Computed values

Compound; Symmetry; observed; Functional; Average volume per atom [Å³ per atom]
W4Rh5Zn; No. 123; -; DFT-r2SCAN; 14
SrErCuS3; No. 63; volume = 21.42 Å³/atom (298 K, diffraction); DFT-r2SCAN; 21
BaSF6; No. 5; -; DFT-r2SCAN; 15
Ca5Ga2Sn; No. 140; -; DFT-r2SCAN; 30
HfTiNi2Ge4; No. 99; -; DFT-r2SCAN; 15
GaNb3O9; No. 26; -; DFT-r2SCAN; 12
FePd6Pt2; No. 136; -; DFT-r2SCAN; 15
WAlGe; No. 22; -; DFT-r2SCAN; 15
Fr3LaSb2O6; No. 164; -; DFT-r2SCAN; 25
CdPdH2F8; No. 12; -; r2SCAN+rVV10; 12
Cs2NaCrBr6; No. 164; -; r2SCAN+U+rVV10; 32
Y3HfZr2N6; No. 12; -; DFT-r2SCAN; 13
CaLa3N; Pm-3m; -; r2SCAN+rVV10; 29
Dy3Fe2Si3; No. 63; -; DFT-r2SCAN; 19
ordered ScSe0.5S0.5; No. 166; -; DFT-r2SCAN; 19
Sr3ZnGe2; Pnma; -; DFT-r2SCAN; 30